Relaxed structures from a DFT study of Hf on Si's site in Si2CN4 (Aea2)

They can include metastable forms and reference structures, such as a clean host or a free molecule. Learned potentials proposed many of the starting structures, and made any amorphous part.

A periodic cell (C24HfN96Si47, charge -1, atomic moments summing to 0.6 μB), relaxed in r2SCAN with forces of up to 0.10 eV/Å left:
168
Lattice="0 -13.9259 0 0 0 -14.5487 10.9346 -6.963 -7.2743" pbc="T T T"
C 10.676 -7.06 -21.577
N 10.175 -17.071 -21.019
Si 7.654 -18.069 -19.393
Si 10.383 -16.75 -19.381
Si 8.757 -9.765 -19.416
C 8.189 -6.955 -19.156
C 10.931 -13.948 -19.066
N 8.382 -8.145 -19.132
N 7.976 -5.771 -19.087
N 10.766 -15.141 -19.027
N 7.534 -10.74 -18.66
N 10.26 -10.15 -18.655
N 8.869 -17.115 -18.621
Si 8.718 -16.754 -16.961
Si 7.683 -11.106 -16.986
Si 4.928 -9.801 -16.971
Si 10.412 -9.783 -16.984
Si 5.989 -4.159 -16.974
N 8.337 -15.129 -16.674
C 8.197 -13.932 -16.73
N 8.055 -12.734 -16.722
N 5.275 -8.17 -16.695
N 10.788 -8.16 -16.706
C 5.446 -6.977 -16.733
N 5.613 -5.783 -16.709
N 7.5 -17.725 -16.219
N 10.245 -17.105 -16.231
N 6.168 -10.756 -16.234
N 3.419 -10.203 -16.238
N 8.899 -10.141 -16.228
N 4.769 -3.198 -16.223
Si 10.401 -16.749 -14.559
Hf 0.318 -11.669 -14.574
Si 6.012 -11.116 -14.555
Si 8.741 -9.784 -14.553
Si 7.657 -18.074 -14.548
Si 4.909 -16.763 -14.55
Si 3.235 -9.909 -14.536
Si 2.201 -4.249 -14.543
N 5.255 -15.128 -14.288
N 10.77 -15.123 -14.289
C 5.446 -13.937 -14.32
C 10.931 -13.929 -14.32
N 5.64 -12.747 -14.295
N 2.796 -8.282 -14.273
N 8.362 -8.16 -14.282
C 2.707 -7.079 -14.312
C 8.198 -6.966 -14.306
N 2.621 -5.872 -14.293
N 8.034 -5.772 -14.268
N 0.138 -1.293 -14.205
N 6.147 -17.704 -13.8
N 8.879 -17.1 -13.819
N 2.152 -10.971 -13.772
N 7.53 -10.759 -13.805
N 4.809 -10.133 -13.82
N 10.253 -10.141 -13.8
N 0.677 -3.93 -13.806
N 3.407 -3.245 -13.803
Si 8.725 -16.735 -12.145
Si 2.228 -11.165 -12.1
Si 7.681 -11.093 -12.122
Si 4.935 -9.78 -12.142
Si 10.42 -9.791 -12.12
Si 0.531 -4.186 -12.118
Si 5.989 -4.135 -12.126
Si 3.249 -2.836 -12.139
N 2.899 -15.136 -11.896
N 8.36 -15.107 -11.878
C 8.206 -13.912 -11.893
N 5.304 -8.151 -11.872
N 10.82 -8.171 -11.866
C 5.457 -6.955 -11.903
N 5.607 -5.76 -11.877
C 2.729 -13.948 -11.8
N 8.053 -12.718 -11.847
N 0.161 -5.791 -11.75
N 2.571 -12.763 -11.62
N 7.501 -17.684 -11.383
N 10.242 -17.093 -11.423
N 0.68 -10.78 -11.388
N 6.165 -10.732 -11.384
N 3.43 -10.142 -11.376
N 8.903 -10.13 -11.374
N 2.045 -3.804 -11.373
N 4.768 -3.174 -11.378
Si 7.649 -18.086 -9.712
Si 10.411 -16.808 -9.73
Si 4.925 -16.725 -9.707
Si 0.532 -11.113 -9.706
Si 6.018 -11.089 -9.708
Si 3.278 -9.777 -9.709
Si 8.771 -9.78 -9.687
Si 2.206 -4.145 -9.699
N 7.882 -5.818 -9.572
N 5.277 -15.094 -9.457
C 10.931 -13.991 -9.471
C 0.003 -13.926 -9.451
C 5.462 -13.904 -9.477
C 2.75 -6.957 -9.453
C 8.176 -6.981 -9.495
N 10.784 -15.187 -9.418
N 0.151 -12.731 -9.397
N 5.646 -12.714 -9.438
N 2.907 -8.151 -9.432
N 8.439 -8.154 -9.403
N 2.596 -5.762 -9.41
N 2.049 -10.735 -8.962
N 7.529 -10.732 -8.957
N 4.797 -10.126 -8.962
N 0.69 -3.788 -8.951
N 3.414 -3.164 -8.951
N 6.15 -17.675 -8.949
N 8.911 -17.192 -8.939
N 10.271 -10.181 -8.944
Si 8.714 -16.743 -7.269
Si 2.212 -11.094 -7.29
Si 7.699 -11.087 -7.28
Si 4.959 -9.765 -7.291
Si 10.477 -9.78 -7.259
Si 0.531 -4.147 -7.278
Si 5.982 -4.12 -7.274
Si 3.252 -2.808 -7.275
N 9.808 -20.092 -7.194
N 8.276 -15.113 -7.145
C 8.171 -13.914 -7.103
C 5.464 -6.942 -7.055
N 2.864 -15.113 -7.008
C 2.728 -13.916 -7.048
N 2.591 -12.719 -7.027
N 8.056 -12.716 -7.013
N 5.322 -8.139 -7.021
N 0.157 -5.772 -7.015
N 5.593 -5.745 -7.029
N 3.44 -10.127 -6.555
N 7.478 -17.687 -6.511
N 0.693 -10.746 -6.543
N 6.176 -10.728 -6.535
N 8.917 -10.128 -6.536
N 2.043 -3.789 -6.527
N 4.762 -3.156 -6.521
Si 0.539 -11.11 -4.867
Si 6.021 -11.096 -4.862
Si 3.288 -9.793 -4.877
Si 2.202 -4.161 -4.854
Si 4.922 -16.737 -4.841
N 5.278 -15.107 -4.572
C 0.018 -13.936 -4.632
C 5.461 -13.916 -4.617
N 0.154 -12.739 -4.621
N 5.64 -12.723 -4.602
N 2.885 -8.178 -4.592
C 2.736 -6.982 -4.63
N 2.585 -5.787 -4.609
N 2.094 -10.802 -4.171
N 6.137 -17.703 -4.095
N 4.797 -10.137 -4.11
N 0.687 -3.82 -4.101
N 3.41 -3.193 -4.097
Si 2.22 -11.16 -2.489
Si 0.527 -4.2 -2.422
Si 3.244 -2.873 -2.413
C 2.711 -13.987 -2.18
N 2.573 -12.787 -2.153
N 0.142 -5.831 -2.194
N 2.846 -15.182 -2.144
N 0.674 -10.884 -1.869
N 2.054 -3.879 -1.676

A periodic cell (C24HfN96Si47, charge -2), relaxed in r2SCAN with forces of up to 0.16 eV/Å left:
168
Lattice="0 -13.9259 0 0 0 -14.5487 10.9346 -6.963 -7.2743" pbc="T T T"
N 10.08 -16.65 -20.975
Si 7.681 -18.033 -19.36
Si 8.742 -9.734 -19.448
Si 10.316 -16.525 -19.316
N 8.313 -8.11 -19.24
C 8.199 -6.912 -19.173
C 10.885 -13.775 -19.006
N 8.053 -5.723 -19.021
N 10.657 -14.945 -18.79
N 7.532 -10.703 -18.663
N 10.253 -10.032 -18.653
N 6.148 -17.7 -18.623
N 8.837 -17.023 -18.57
Si 7.693 -11.087 -17
Si 4.952 -9.789 -16.991
Si 10.407 -9.713 -16.974
Si 5.995 -4.157 -16.96
Si 8.683 -16.716 -16.901
N 8.09 -12.717 -16.766
C 10.894 -20.812 -16.749
C 8.169 -13.917 -16.691
N 5.37 -8.173 -16.729
N 10.747 -8.083 -16.658
C 5.481 -6.975 -16.743
N 5.592 -5.776 -16.696
N 8.242 -15.115 -16.554
N 3.439 -10.137 -16.25
N 7.504 -17.752 -16.192
N 10.226 -17.044 -16.2
N 6.173 -10.764 -16.247
N 8.903 -10.129 -16.227
N 4.799 -3.187 -16.198
Hf 0.194 -11.24 -14.561
Si 6.013 -11.138 -14.572
Si 3.264 -9.822 -14.551
Si 7.668 -18.121 -14.524
Si 4.97 -16.785 -14.517
Si 10.38 -16.728 -14.517
Si 8.738 -9.823 -14.54
Si 2.2 -4.126 -14.535
C 5.497 -13.967 -14.321
N 5.616 -12.767 -14.34
N 2.9 -8.169 -14.303
N 8.329 -8.211 -14.254
C 2.711 -6.973 -14.309
C 8.194 -7.015 -14.291
N 2.52 -5.779 -14.258
N 8.057 -5.818 -14.276
N 5.383 -15.165 -14.247
N 10.71 -15.094 -14.205
N 6.168 -17.773 -13.754
N 8.871 -17.14 -13.786
N 2.121 -10.831 -13.794
N 7.535 -10.823 -13.816
N 10.258 -10.161 -13.799
N 4.818 -10.148 -13.83
N 0.703 -3.676 -13.816
N 3.452 -3.191 -13.78
Si 0.542 -4.009 -12.15
Si 8.689 -16.837 -12.093
Si 7.694 -11.174 -12.127
Si 2.166 -11.088 -12.131
Si 4.958 -9.842 -12.142
Si 10.405 -9.811 -12.111
Si 6.031 -4.231 -12.068
Si 3.33 -2.776 -12.113
N 3.078 -15.043 -11.888
C 8.152 -14.02 -11.882
N 8.071 -12.815 -11.893
N 10.791 -8.18 -11.87
C 5.474 -7.036 -11.869
N 5.555 -5.834 -11.852
N 0.178 -5.641 -11.873
N 8.226 -15.224 -11.817
C 2.725 -13.889 -11.843
N 5.361 -8.234 -11.846
N 2.383 -12.735 -11.732
N 10.248 -17.107 -11.436
N 6.157 -10.845 -11.404
N 0.641 -10.612 -11.41
N 3.434 -10.17 -11.388
N 8.895 -10.194 -11.389
N 2.055 -3.674 -11.374
N 4.825 -3.218 -11.355
N 7.559 -17.88 -11.309
Si 10.401 -16.781 -9.76
Si 5.014 -16.818 -9.677
Si 6.009 -11.161 -9.714
Si 0.497 -11.022 -9.733
Si 3.286 -9.769 -9.729
Si 8.751 -9.792 -9.684
Si 2.213 -4.102 -9.72
Si 7.768 -18.345 -9.588
C 5.484 -13.984 -9.46
N 0.1 -12.653 -9.497
N 2.972 -8.123 -9.481
C 2.748 -6.938 -9.524
N 2.519 -5.754 -9.516
N 5.353 -15.18 -9.428
N 10.704 -15.158 -9.442
N 5.603 -12.783 -9.429
N 8.432 -8.22 -9.387
N 8.123 -5.943 -9.183
N 7.509 -10.811 -8.97
N 2.022 -10.687 -8.986
N 10.229 -10.401 -8.982
N 4.785 -10.177 -8.983
N 0.707 -3.715 -8.96
N 6.209 -17.798 -8.916
N 8.963 -17.198 -8.898
N 3.467 -3.205 -8.946
C 8.716 -7.07 -8.843
C 9.856 -7.053 -7.689
N 7.877 -15.112 -7.369
Si 10.362 -9.752 -7.383
Si 8.617 -16.633 -7.294
Si 2.199 -11.071 -7.318
Si 7.674 -11.118 -7.29
Si 4.957 -9.778 -7.322
N 10.508 -8.125 -7.326
Si 0.557 -4.119 -7.292
Si 3.299 -2.801 -7.286
N 10.137 -19.81 -7.159
C 7.955 -13.923 -7.177
Si 6.018 -4.169 -7.236
N 2.932 -15.09 -7.055
C 2.757 -13.898 -7.102
N 2.584 -12.705 -7.097
N 5.336 -8.153 -7.09
N 0.23 -5.766 -7.082
C 5.488 -6.961 -7.019
C 0.001 -6.949 -7.034
N 8.002 -12.742 -6.943
N 5.612 -5.771 -6.867
N 0.691 -10.736 -6.552
N 3.432 -10.11 -6.581
N 7.501 -17.677 -6.473
N 6.154 -10.741 -6.544
N 8.899 -10.207 -6.527
N 2.063 -3.742 -6.537
N 4.795 -3.162 -6.515
Si 0.552 -11.118 -4.874
Si 6.025 -11.082 -4.868
Si 3.294 -9.765 -4.904
Si 2.236 -4.121 -4.868
Si 4.95 -16.728 -4.84
C 2.788 -6.943 -4.665
N 2.67 -5.744 -4.667
N 5.322 -15.098 -4.578
C 5.495 -13.905 -4.612
N 0.198 -12.755 -4.641
N 5.666 -12.712 -4.581
N 2.911 -8.142 -4.609
C 0.017 -0.022 -4.635
N 2.105 -10.769 -4.196
N 4.798 -10.124 -4.128
N 0.718 -3.811 -4.122
N 3.433 -3.15 -4.09
Si 2.252 -11.108 -2.51
Si 0.586 -4.225 -2.45
Si 3.285 -2.816 -2.403
C 0.107 -7.043 -2.259
N 0.467 -5.897 -2.297
C 2.8 -13.922 -2.207
N 2.675 -12.725 -2.235
N 2.947 -15.116 -2.123
N 0.722 -10.791 -1.91
N 2.076 -3.789 -1.673

A periodic cell (C12HfN48Si23, charge -1, atomic moments summing to 0.6 μB), relaxed in r2SCAN with forces of up to 0.25 eV/Å left:
84
Lattice="10.9346 0 0 5.4673 -6.963 -7.2743 5.4673 6.963 -7.2743" pbc="T T T"
C 16.368 0.063 -14.295
N 19.319 -1.186 -11.96
N 13.706 -1.195 -11.897
C 19.179 0.017 -11.918
C 13.637 0.005 -11.817
N 19.03 1.212 -11.817
N 13.545 1.202 -11.67
Si 15.849 -2.691 -9.761
Si 7.681 -4.158 -9.739
Si 13.169 -4.158 -9.707
Si 10.438 -2.799 -9.721
Si 11.446 2.873 -9.694
Si 17.027 2.857 -9.713
Si 14.246 4.138 -9.657
Si 8.74 4.386 -9.687
N 10.721 -1.141 -9.478
N 15.909 -1.023 -9.506
C 10.876 0.057 -9.466
C 16.379 0.086 -9.502
N 16.836 1.2 -9.441
N 11.011 1.256 -9.397
N 17.152 -3.518 -9.123
N 11.68 -3.721 -8.951
N 8.955 -3.242 -8.962
N 14.414 -3.241 -8.954
N 12.989 3.176 -8.955
N 10.279 3.924 -8.963
N 7.561 3.304 -8.95
N 15.745 3.699 -8.935
Hf 6.024 -4.588 -7.438
Si 11.502 -4.091 -7.273
Si 8.771 -2.865 -7.275
Si 14.246 -2.843 -7.272
Si 7.742 2.779 -7.323
Si 13.123 2.795 -7.282
Si 10.411 4.212 -7.276
N 15.655 -6.158 -7.163
N 8.253 1.165 -7.187
Si 15.94 3.957 -7.25
N 8.267 -1.251 -7.067
N 13.813 -1.217 -7.097
C 8.258 -0.044 -7.149
C 13.617 -0.031 -7.086
N 11.046 -5.703 -7.046
N 13.4 1.155 -7.025
C 16.029 6.628 -7.021
N 10.749 5.833 -6.922
N 5.519 5.501 -6.828
N 7.686 -3.908 -6.463
N 13.018 -3.799 -6.521
N 15.71 -3.19 -6.504
N 10.324 -3.073 -6.53
N 6.201 2.937 -6.536
N 11.629 3.228 -6.538
N 14.395 3.691 -6.542
N 8.897 3.794 -6.545
Si 4.964 -2.812 -4.872
Si 11.477 2.88 -4.857
Si 14.252 4.135 -4.888
Si 8.722 4.169 -4.886
Si 7.736 -4.134 -4.79
Si 13.203 -4.107 -4.833
Si 10.446 -2.758 -4.841
Si 6.039 2.754 -4.83
N 5.452 -1.207 -4.646
N 10.789 -1.126 -4.556
C 5.522 -0.012 -4.55
C 10.914 0.073 -4.591
N 11.012 1.276 -4.567
N 5.607 1.185 -4.395
N 13.049 3.133 -4.163
N 10.263 3.905 -4.162
N 6.181 -3.786 -4.101
N 11.668 -3.741 -4.11
N 3.449 -3.094 -4.076
N 8.938 -3.13 -4.066
N 7.562 3.145 -4.114
N 4.839 3.804 -4.13
N 2.96 -0.925 -2.288
N 7.961 1.152 -2.202
C 8.222 -0.02 -2.147
N 8.476 -1.197 -2.035
N 2.048 1.252 -1.722
C 2.37 -0.007 -1.629

A periodic cell (C12HfN48Si23), relaxed in HSE06:
84
Lattice="10.9346 0 0 5.4673 -6.963 -7.2743 5.4673 6.963 -7.2743" pbc="T T T"
C 16.378 0.043 -14.359
C 10.762 -0.286 -14.113
N 19.374 -1.173 -11.955
N 13.852 -1.116 -11.917
C 19.139 0.003 -11.93
N 18.894 1.173 -11.857
C 13.683 0.068 -11.835
N 13.512 1.25 -11.699
Si 7.738 -4.177 -9.787
Si 15.916 -2.836 -9.754
Si 13.183 -4.132 -9.699
Si 10.428 -2.794 -9.722
Si 16.947 2.762 -9.73
Si 11.461 2.855 -9.729
Si 8.688 4.115 -9.662
Si 14.246 4.173 -9.676
N 10.705 -1.143 -9.498
C 16.437 -0.053 -9.48
C 10.921 0.036 -9.514
N 16.583 1.13 -9.525
N 11.129 1.217 -9.482
N 16.288 -1.239 -9.377
N 17.121 -3.882 -9.152
N 11.68 -3.712 -8.954
N 8.928 -3.219 -8.971
N 12.97 3.242 -8.978
N 15.727 3.678 -8.952
N 10.232 3.795 -8.959
N 14.455 -3.259 -8.902
N 7.509 3.099 -8.935
Si 11.481 -4.106 -7.286
Si 8.758 -2.859 -7.288
Si 14.118 -2.703 -7.285
N 13.478 -1.147 -7.316
Si 7.72 2.734 -7.267
Si 13.134 2.863 -7.306
Si 15.943 3.975 -7.282
Si 10.396 4.182 -7.295
Hf 5.8 -4.304 -7.231
C 13.497 0.047 -7.189
N 11.064 -5.73 -7.067
C 8.257 -0.054 -7.06
N 10.752 5.818 -7.057
N 8.267 -1.253 -7.047
N 8.249 1.146 -7.023
N 13.493 1.234 -7.034
N 5.593 5.525 -6.996
N 5.053 -6.085 -6.654
N 11.634 3.24 -6.551
N 14.399 3.765 -6.564
N 7.625 -3.869 -6.494
N 12.991 -3.768 -6.524
N 10.29 -3.116 -6.537
N 6.182 2.965 -6.52
N 8.88 3.804 -6.549
N 15.594 -2.843 -6.437
Si 13.128 -4.149 -4.852
Si 10.43 -2.764 -4.855
Si 11.492 2.864 -4.88
Si 8.748 4.211 -4.883
Si 14.258 4.153 -4.902
Si 7.707 -4.09 -4.807
Si 4.866 -2.697 -4.76
Si 6.061 2.799 -4.818
N 10.849 -1.145 -4.6
C 10.964 0.049 -4.637
N 11.08 1.242 -4.622
C 5.463 0.039 -4.376
N 5.774 1.191 -4.411
N 5.154 -1.114 -4.262
N 13.044 3.179 -4.179
N 10.27 3.855 -4.159
N 11.616 -3.773 -4.112
N 6.141 -3.716 -4.139
N 3.387 -3.205 -4.052
N 8.909 -3.085 -4.09
N 7.562 3.245 -4.09
N 4.823 3.783 -4.124
C 2.717 -0.043 -2.202
C 8.278 0.016 -2.156
N 2.65 1.155 -2.238
N 8.026 1.185 -2.215
N 2.776 -1.237 -2.107
N 8.536 -1.152 -2.046

A periodic cell (C12HfN48Si23, charge -1, net moment 1 μB), relaxed in HSE06 with forces of up to 0.18 eV/Å left:
84
Lattice="10.9346 0 0 5.4673 -6.963 -7.2743 5.4673 6.963 -7.2743" pbc="T T T"
C 21.642 -0.051 -14.291
C 16.378 0.046 -14.325
N 13.852 -1.146 -11.912
N 19.301 -1.149 -11.852
C 19.126 0.038 -11.878
C 13.678 0.033 -11.798
N 18.927 1.218 -11.823
N 13.515 1.21 -11.614
Si 7.705 -4.151 -9.759
Si 13.139 -4.117 -9.695
Si 10.395 -2.777 -9.682
Si 15.894 -2.828 -9.724
Si 16.935 2.814 -9.687
Si 11.489 2.854 -9.68
Si 8.72 4.131 -9.654
Si 14.247 4.192 -9.664
C 16.406 -0.013 -9.466
N 16.541 1.179 -9.468
N 16.267 -1.204 -9.412
N 10.693 -1.131 -9.426
C 10.918 0.046 -9.431
N 11.134 1.225 -9.381
N 17.092 -3.871 -9.138
N 11.644 -3.704 -8.931
N 8.894 -3.201 -8.939
N 14.402 -3.224 -8.917
N 7.524 3.126 -8.927
N 12.999 3.243 -8.938
N 10.256 3.81 -8.935
N 15.75 3.792 -8.925
Hf 5.784 -4.641 -7.288
Si 11.467 -4.092 -7.261
Si 14.185 -2.759 -7.252
Si 7.685 2.758 -7.252
Si 13.18 2.891 -7.264
Si 10.406 4.178 -7.265
N 15.305 -6.131 -7.174
Si 8.696 -2.896 -7.24
N 13.728 -1.128 -7.159
Si 15.968 4.202 -7.249
C 13.644 0.066 -7.097
N 11.089 -5.731 -7.04
N 8.233 -1.269 -6.991
C 8.169 -0.071 -7.023
N 8.103 1.131 -7.006
N 13.552 1.259 -6.997
N 10.724 5.823 -7.017
N 5.641 5.722 -6.925
N 7.617 -3.958 -6.469
N 12.963 -3.722 -6.497
N 10.259 -3.122 -6.516
N 6.165 3.089 -6.515
N 11.655 3.247 -6.526
N 8.896 3.765 -6.529
N 14.407 3.857 -6.539
N 15.643 -3.081 -6.443
Si 11.493 2.866 -4.857
Si 8.734 4.183 -4.87
Si 14.241 4.2 -4.871
Si 7.707 -4.144 -4.796
Si 13.137 -4.11 -4.831
Si 4.921 -2.771 -4.8
Si 10.411 -2.775 -4.837
Si 6.01 2.838 -4.829
N 10.797 -1.143 -4.589
C 10.949 0.045 -4.631
N 11.101 1.234 -4.627
N 5.29 -1.151 -4.459
C 5.459 0.036 -4.511
N 5.621 1.223 -4.499
N 13.044 3.183 -4.16
N 6.158 -3.763 -4.087
N 11.623 -3.748 -4.081
N 8.906 -3.124 -4.068
N 7.522 3.236 -4.09
N 4.802 3.83 -4.089
N 10.254 3.837 -4.137
N 3.415 -3.17 -4.046
N 7.914 1.187 -2.275
C 2.719 -0.018 -2.165
C 8.2 0.028 -2.192
N 2.58 1.175 -2.16
N 2.849 -1.207 -2.118
N 8.457 -1.139 -2.099

A periodic cell (C12HfN48Si23, charge -2), relaxed in HSE06 with forces of up to 0.15 eV/Å left:
84
Lattice="10.9346 0 0 5.4673 -6.963 -7.2743 5.4673 6.963 -7.2743" pbc="T T T"
N 19.342 -1.238 -11.959
C 19.174 -0.044 -11.911
N 13.773 -1.172 -11.828
C 13.689 0.025 -11.813
N 19.01 1.144 -11.806
N 13.575 1.22 -11.742
Si 7.778 -4.252 -9.655
Si 13.187 -4.157 -9.684
Si 10.474 -2.812 -9.721
Si 15.899 -2.755 -9.704
Si 11.482 2.847 -9.685
Si 17.049 2.834 -9.692
Si 8.784 4.347 -9.653
N 10.823 -1.161 -9.56
Si 14.275 4.138 -9.62
C 10.978 0.024 -9.521
N 16.093 -1.103 -9.379
C 16.48 0.031 -9.439
N 11.133 1.21 -9.444
N 16.863 1.165 -9.446
N 17.169 -3.685 -9.119
N 11.71 -3.716 -8.954
N 8.968 -3.142 -8.969
N 10.286 3.806 -8.955
N 14.428 -3.24 -8.93
N 13.013 3.178 -8.939
N 7.566 3.317 -8.917
N 15.758 3.646 -8.903
N 10.466 -5.61 -7.443
Hf 6.098 -4.601 -7.371
Si 11.364 -4.245 -7.316
Si 8.833 -2.827 -7.264
Si 7.788 2.79 -7.291
Si 13.097 2.797 -7.26
Si 10.391 4.365 -7.31
Si 14.176 -2.904 -7.247
N 8.342 1.19 -7.213
Si 15.96 3.872 -7.218
N 10.484 6.007 -7.24
C 13.533 -0.069 -7.059
C 8.345 -0.009 -7.143
N 15.822 -6.229 -7.019
N 8.356 -1.203 -7.036
N 13.756 -1.249 -7.042
N 13.293 1.114 -7.04
C 16.14 6.547 -6.937
N 5.574 5.403 -6.802
N 12.956 -3.921 -6.534
N 15.667 -3.251 -6.483
N 10.363 -3.051 -6.501
N 6.232 2.862 -6.515
N 11.656 3.376 -6.505
N 14.421 3.608 -6.507
N 8.918 3.802 -6.504
N 7.703 -3.795 -6.422
Si 4.944 -2.849 -4.855
Si 14.265 4.069 -4.854
Si 8.761 4.18 -4.855
Si 13.179 -4.17 -4.837
Si 7.771 -4.093 -4.769
Si 10.484 -2.743 -4.825
Si 6.085 2.722 -4.805
Si 11.503 2.906 -4.846
N 5.366 -1.216 -4.651
N 11.018 1.28 -4.667
C 10.947 0.083 -4.605
N 10.85 -1.112 -4.51
C 5.529 -0.041 -4.531
N 5.702 1.137 -4.362
N 6.204 -3.775 -4.09
N 11.67 -3.765 -4.087
N 3.427 -3.13 -4.067
N 13.079 3.064 -4.107
N 7.595 3.152 -4.092
N 4.86 3.744 -4.122
N 10.292 3.903 -4.112
N 8.973 -3.107 -4.031
N 8.03 1.148 -2.186
N 3.001 -0.989 -2.07
C 8.276 -0.02 -2.105
N 8.534 -1.191 -1.99
N 2.404 1.22 -1.592
C 3.225 0.11 -1.444
C 4.526 0.167 -0.426

A periodic cell (C12HfN48Si23, charge -3, net moment 1 μB), relaxed in HSE06 with forces of up to 0.10 eV/Å left:
84
Lattice="10.9346 0 0 5.4673 -6.963 -7.2743 5.4673 6.963 -7.2743" pbc="T T T"
N 19.363 -1.229 -11.97
C 19.177 -0.038 -11.913
N 13.769 -1.175 -11.826
C 13.683 0.022 -11.817
N 18.998 1.146 -11.796
N 13.556 1.215 -11.74
Si 7.775 -4.235 -9.66
Si 13.175 -4.158 -9.685
Si 10.481 -2.819 -9.724
Si 15.893 -2.769 -9.695
Si 17.053 2.836 -9.7
Si 11.474 2.855 -9.684
N 10.845 -1.167 -9.581
Si 14.276 4.135 -9.617
Si 8.776 4.401 -9.648
C 10.992 0.02 -9.532
C 16.453 0.028 -9.451
N 16.809 1.171 -9.469
N 16.091 -1.113 -9.381
N 11.141 1.206 -9.448
N 17.166 -3.682 -9.11
N 11.7 -3.732 -8.951
N 8.971 -3.127 -8.974
N 10.278 3.796 -8.955
N 14.413 -3.24 -8.939
N 13.016 3.171 -8.938
N 7.577 3.279 -8.939
N 15.764 3.654 -8.904
Hf 6.228 -4.745 -7.436
N 10.403 -5.568 -7.322
Si 11.342 -4.251 -7.294
Si 8.841 -2.826 -7.261
Si 7.796 2.793 -7.308
Si 13.09 2.786 -7.258
Si 10.391 4.411 -7.327
N 10.525 6.038 -7.252
Si 14.212 -2.938 -7.24
N 8.348 1.19 -7.199
Si 15.967 3.874 -7.219
C 13.551 -0.084 -7.058
C 8.338 -0.01 -7.143
N 15.781 -6.235 -7.008
N 13.789 -1.261 -7.044
N 8.333 -1.205 -7.049
N 13.298 1.099 -7.041
C 16.113 6.544 -6.923
N 5.564 5.405 -6.781
N 12.956 -3.922 -6.537
N 15.7 -3.311 -6.508
N 10.383 -2.983 -6.508
N 6.237 2.861 -6.522
N 11.653 3.384 -6.512
N 14.425 3.597 -6.517
N 8.92 3.801 -6.511
N 7.717 -3.789 -6.414
Si 4.946 -2.874 -4.89
Si 11.507 2.923 -4.854
Si 14.271 4.074 -4.867
Si 8.763 4.179 -4.866
Si 13.185 -4.157 -4.841
Si 7.771 -4.09 -4.769
Si 10.484 -2.727 -4.825
Si 6.086 2.711 -4.813
N 5.386 -1.23 -4.707
N 11.03 1.292 -4.669
C 5.535 -0.057 -4.566
C 10.947 0.097 -4.591
N 10.831 -1.095 -4.477
N 5.7 1.124 -4.387
N 6.21 -3.772 -4.087
N 11.672 -3.748 -4.093
N 3.433 -3.125 -4.076
N 7.594 3.149 -4.099
N 13.081 3.084 -4.114
N 4.86 3.735 -4.127
N 10.288 3.9 -4.11
N 8.976 -3.111 -4.026
N 8.024 1.143 -2.196
C 8.267 -0.023 -2.107
N 8.529 -1.194 -1.989
N 2.983 -0.997 -2.004
N 2.35 1.263 -1.518
C 3.26 0.133 -1.333
C 4.461 0.198 -0.415

A periodic cell (C12HfN48Si23, charge -4), relaxed in HSE06 with forces of up to 0.15 eV/Å left:
84
Lattice="10.9346 0 0 5.4673 -6.963 -7.2743 5.4673 6.963 -7.2743" pbc="T T T"
C 16.456 0.003 -14.294
C 21.395 -0.304 -14.153
C 13.551 0.038 -11.966
N 13.112 1.157 -11.996
N 19.239 -1.235 -11.865
N 13.962 -1.083 -11.89
C 19.113 -0.032 -11.854
N 18.974 1.167 -11.787
Si 13.334 -4.238 -9.775
Si 7.752 -4.571 -9.707
Si 10.466 -2.894 -9.704
Si 15.96 -2.816 -9.746
Si 11.422 2.92 -9.683
Si 16.978 2.882 -9.704
Si 14.245 4.262 -9.729
Si 8.695 4.528 -9.687
N 10.739 -1.179 -9.494
C 10.912 0.02 -9.495
C 16.542 0.016 -9.461
N 11.078 1.219 -9.467
N 16.771 1.198 -9.458
N 16.327 -1.164 -9.414
N 17.159 -3.856 -9.191
N 11.76 -3.816 -8.976
N 8.984 -3.419 -8.963
N 14.444 -3.16 -8.961
N 12.941 3.315 -8.937
N 7.512 3.396 -8.946
N 15.687 3.683 -8.907
N 10.212 3.917 -8.941
N 7.489 -5.984 -8.261
Hf 6.108 -4.74 -7.394
Si 11.529 -4.127 -7.284
Si 8.805 -2.871 -7.322
Si 14.259 -2.845 -7.276
N 8.446 -1.18 -7.291
C 8.326 0.013 -7.263
Si 7.719 2.848 -7.327
Si 13.096 2.811 -7.293
N 8.211 1.215 -7.233
N 13.516 1.168 -7.212
Si 15.878 3.988 -7.239
Si 10.43 4.156 -7.247
N 13.763 -1.214 -7.07
C 13.635 -0.026 -7.144
N 11.109 -5.766 -7.033
N 15.537 -6.136 -6.871
N 10.871 5.773 -6.932
N 5.451 5.531 -6.825
N 13.033 -3.818 -6.509
N 15.711 -3.179 -6.502
N 10.335 -3.119 -6.536
N 6.178 2.988 -6.539
N 11.581 3.088 -6.51
N 14.344 3.702 -6.501
N 8.888 3.836 -6.529
N 7.62 -3.687 -6.447
Si 4.911 -2.77 -4.885
Si 8.789 4.219 -4.859
Si 7.653 -4.089 -4.821
Si 13.184 -4.114 -4.811
Si 10.404 -2.724 -4.813
Si 11.403 2.637 -4.776
Si 6.066 2.82 -4.829
Si 14.162 4.045 -4.818
N 5.32 -1.125 -4.698
C 5.544 0.038 -4.564
N 10.593 -1.134 -4.477
N 5.782 1.207 -4.404
N 10.812 1.163 -4.391
N 10.315 3.909 -4.165
N 6.14 -3.68 -4.073
N 11.655 -3.738 -4.104
N 3.413 -3.072 -4.057
N 13.032 2.954 -4.15
N 7.533 3.327 -4.116
N 4.799 3.763 -4.118
N 8.955 -3.36 -4.048
C 10.25 0.04 -4.022
C 9.022 0.074 -2.916
N 8.537 1.245 -2.618
N 8.598 -1.061 -2.4
N 2.98 -0.782 -2.319
C 2.597 0.454 -2.065
